First-principles data

According to PET-OMAD-S (machine-learned potential), Al5N2P3 (R3m) (-2.4% uniaxial strain along [11-20], other dimensions held) has a lowest optical phonon at the zone centre (negative if imaginary) of 63.75 cm⁻¹.
According to PBEsol, CdKLiTe2 (P3m1) has an elastic constant C13 of 13.16 GPa, an elastic constant C33 of 35.23 GPa, an elastic constant C44 of 12.79 GPa, a Poisson's ratio (Hill average) of 0.270, a longitudinal speed of sound in a polycrystal of 3.040 km/s and a transverse speed of sound in a polycrystal of 1.706 km/s.
According to LDA, B6P (R-3m) has a volume of 9 Å³/atom.
According to LDA, F6GaLiRb2 (Fm-3m) has a volume of 13 Å³/atom. In the lab, F6GaLiRb2 (R-3m) shows a volume of 14.17 Å³/atom (diffraction).